Calculated properties

## Zr$_4$CoPt (101) [P4/mcc], film 8.3 angstroms in thickness
MVS results
calculated band gap: 0.0 eV

## SrMg2P2O8 [P-3], (10-11) surface, 7.8 Å film
r2SCAN+rVV10 results
calculated band gap: 4.9 eV

## YSbS$_3$ (010) [P2$_1$/m], film 10.1 angstroms in thickness
HISS results
calculated band gap: 2.3 eV

## Na5Cl4Br [C2/m], (110) surface, 7.6 Å film
HISS results
calculated band gap: 6.1 eV

## NbCu$_2$ (10$\bar{1}$0) [P6$_3$/mmc], film 4.2 angstroms in thickness
DFT-HSE06 results
calculated band gap: 0.0 eV

## CdHg$_2$SSe$_2$ (100) [Cmc2$_1$], film 19.2 angstroms in thickness
DFT-HSE06 results
calculated band gap: 1.2 eV

## Cs$_2$Cd$_2$OSe$_2$ (010) [C2/m], film 6.5 angstroms in thickness
HISS+SOC results
calculated band gap: 2.9 eV

## SrPtAs [P-6m2], (11-20) surface, 8.5 Å film
HSEsol results
calculated band gap: 0.0 eV
observed: bulk SrPtAs (P63/mmc): band gap 0 eV (a metal, no gap)

## BaBePH [P3m1]
r2SCAN+D4 results
calculated band gap: 1.7 eV

## RbLuPo$_2$ [R$\bar{3}$m]
DFT-r2SCAN results
calculated band gap: 1.5 eV

## Na3Ca2BiO6 [Fddd]
DFT-HSE06 results
calculated band gap: 3.4 eV

## TiTa (100) [Cmmm], film 9.3 angstroms in thickness
HISS results
calculated band gap: 0.0 eV

## ZnAl (100) [P4/nmm], film 4.2 angstroms in thickness
HISS results
calculated band gap: 0.0 eV

## Cs2MgI4 [I4/mmm], (100) surface, 14.5 Å film
HSE03 results
calculated band gap: 3.0 eV

## Ti4MoCo3 [P4/mmm], (110) surface, 4.3 Å film
HSE12 results
calculated band gap: 0.0 eV

## Co$_2$NiCu$_3$ (11$\bar{2}$0) [P3m1], film 4.9 angstroms in thickness
DFT-HSE06 results
calculated band gap: 0.0 eV